Calculated properties

When Cu2Sb-type MnAlGe (#129) (biaxially strained by -2.25% in the (001) plane) is calculated with TM, the DOS within ~0.2 eV of EF is 0.360 states/eV per atom, the spin polarisation near the Fermi level is -2.50 % and the largest on-site spin moment is 1.985 Bohr magnetons. Experimentally, unstrained MnAlGe (P4/nmm) has an ordered moment of 1.4 μB (powder, for Mn, neutron diffraction).